Simulation summary

| Crystal | Space group | Case | Functional | Remark | Result | measured |
|---|---|---|---|---|---|---|
| InS₂Se₂V | #156 | - | r2SCAN+rVV10 | - | net spin moment 0.15 μB/atom | - |
| ordered Ge₀.₇₅Si₀.₂₅O₂ | #65 | +0.5% biaxial strain in the (100) plane | DFT (PBE) | without LO-TO splitting | highest Γ-point phonon frequency 807 cm-1 | - |
| vanadium nitride (VN) | #194 | -1% biaxial strain in the (0001) plane | PET-OMat-S (machine-learned potential) | - | volume 8.6 A^3/atom | unstrained VN (Fm-3m): volume 8.79 Å³/atom (diffraction) |
| AlInMgO₄ | #160 | - | DFT (PBEsol) | - | lattice constant a 3.285 Å; unit cell dimension c 25.17 Å; density 4.873 g/cc; nearest-neighbor distance averaged over all atoms 1.944 Å; minimum first-shell distance around O 1.858 Å; maximum first-shell bond length around oxygen 2.179 Å | - |
| SiSnTe | #129 | +2.4% biaxial strain in the (001) plane | r2SCAN+rVV10 | - | volume 25.7 A^3/atom | - |
| MoW₂ | #67 | +2.4% biaxial strain in the (001) plane | DFT-LDA | - | volume 15.8 A^3/atom | - |
| C₂Hf₅N₃ | #166 | -4.5% biaxial strain in the (0001) plane | DFT (PBE) | - | N(E) within ~0.2 eV of EF 0.230 states/eV per atom; ΔE vs. the undeformed cell 88.23 meV/atom; mean biaxial stress (tension positive) -27.21 GPa | - |
| ordered Ba₀.₅Sr₀.₅O | #166 | -1.5% biaxial strain in the (0001) plane | PBEsol+D3(BJ) | - | volume 17.8 A^3/atom | - |
| NiSb2 | Pnnm | -0.8% biaxial strain in the (010) plane | DFT (r2SCAN) | - | lowest optical-branch frequency at the BZ center (negative for an imaginary mode) 90.33 cm-1 | - |
| In2Ga3N2As3 | Imm2 | +1% uniaxial strain along [100] | PET-MAD-S 1.6 (machine-learned potential) | - | volume 19.6 A^3/atom | - |
| LuTaO4 | Pmn21 | - | DFT (r2SCAN) | - | conduction-band effective mass 1.03 m0 | - |
| Au3Cu3Sn2 | Amm2 | - | DFT-LDA | - | lattice constant a 4.239 Å; b-axis lattice constant 6.019 Å; unit cell dimension c 10.10 Å; density 13.13 g/cc; nearest-neighbor distance averaged over all atoms 2.617 Å | - |
| sodium chromite (NaCrO₂) | #12 | - | PBEsol+U | - | conduction-band effective mass 1.01 m0 | - |
| B₃N₄Sc | #44 | - | r2SCAN+rVV10 | - | N(E) within ~0.2 eV of EF 0.155 states/eV per atom | - |
| Bi2TeSe | R-3m | - | optB88-vdW | - | volume 32.4 A^3/atom | - |
| W2CGe | P63/mmc | - | DFT (r2SCAN) | - | volume 13.4 A^3/atom | - |
| Be₃HgS₂Se₂ | #160 | - | DFT (PBEsol) | - | conduction-band effective mass 0.18 m0 | - |
| Ga₂PdPt | #123 | on the lattice of PtNiGa2 | DFT (PBE) | without LO-TO splitting | highest Γ-point phonon frequency 209 cm-1 | - |
| Al₃NiRu₄Ti₂ | #99 | - | PET-OMat-S (machine-learned potential) | - | shear modulus (VRH average) 97.76 GPa; Young's modulus (Voigt–Reuss–Hill average) 250.1 GPa; elastic tensor component C11 324.8 GPa; elastic tensor component C12 127.2 GPa; elastic tensor component C13 112.3 GPa; elastic tensor component C33 345.1 GPa | - |
| PdTi₂Zn | #123 | -1% biaxial strain in the (001) plane | DFT (PBEsol) | - | lowest optical-branch frequency at the BZ center (negative for an imaginary mode) 114.0 cm-1 | - |
| orthorhombic La₂O₅Ti | - | +2% biaxial strain in the (010) plane | DFT (r2SCAN) | - | lattice constant a 11.25 Å; b-axis lattice constant 3.861 Å; unit cell dimension c 11.66 Å; density 5.319 g/cc; nearest-neighbor distance averaged over all atoms 2.086 Å; minimum first-shell distance around Ti 1.792 Å | La2O5Ti (Pnma): a = 11.007, b = 3.944, c = 11.4 Å (293 K, diffraction, on the paper's own axes); unstrained La2O5Ti (Pnma): density 5500 kg/m³, or 5.5 g/cm³ |
| ordered Sn₀.₁Si₀.₉ | #82 | - | PET-OMat-S (machine-learned potential) | - | volume 21.6 A^3/atom | - |
| Al₂CuPt | #164 | - | DFT (PBE) | - | volume 16.6 A^3/atom | - |
| Ga₆LaPd | #123 | - | DFT (PBE) | - | volume 19.6 A^3/atom | - |
| PbSSeZn | #156 | - | PET-OMAD-S (machine-learned potential) | - | E_f -0.47 eV/atom | - |
| ordered Mg₀.₄Zn₀.₆O | #44 | -0.75% biaxial strain in the (001) plane | DFT (PBEsol) | - | calculated minimum vertical band gap 1.517 eV | Mg0.4Zn0.6O (alloy, wurtzite, P63mc): optical gap 4.35 eV (film, 298 K, approximate, excitonic absorption edge, barrier layers, optical transmittance) |
| HgMgSeTe | #160 | - | DFT (PBEsol) | - | E_f -0.60 eV/atom | - |
| Al₂CuRh | #99 | - | PET-OMat-S (machine-learned potential) | without LO-TO splitting | highest Γ-point phonon frequency 341 cm-1 | - |
| Ba₃Nb₂O₉Sr | #194 | -1.5% biaxial strain in the (0001) plane | DFT (PBE) | - | ΔE vs. the undeformed cell 4.291 meV/atom; mean biaxial stress (tension positive) -2.611 GPa | - |
| TiSnS4 | P-4m2 | - | DFT (PBEsol) | doubtful | N(E) within ~0.2 eV of EF 0.104 states/eV per atom | - |
| CuSiZn | #189 | - | DFT (r2SCAN) | - | N(E) within ~0.2 eV of EF 0.378 states/eV per atom | - |
| lanthanum arsenide (LaAs) | #225 | on the lattice of LaP | DFT-LDA | doubtful | N(E) within ~0.2 eV of EF 0.132 states/eV per atom | - |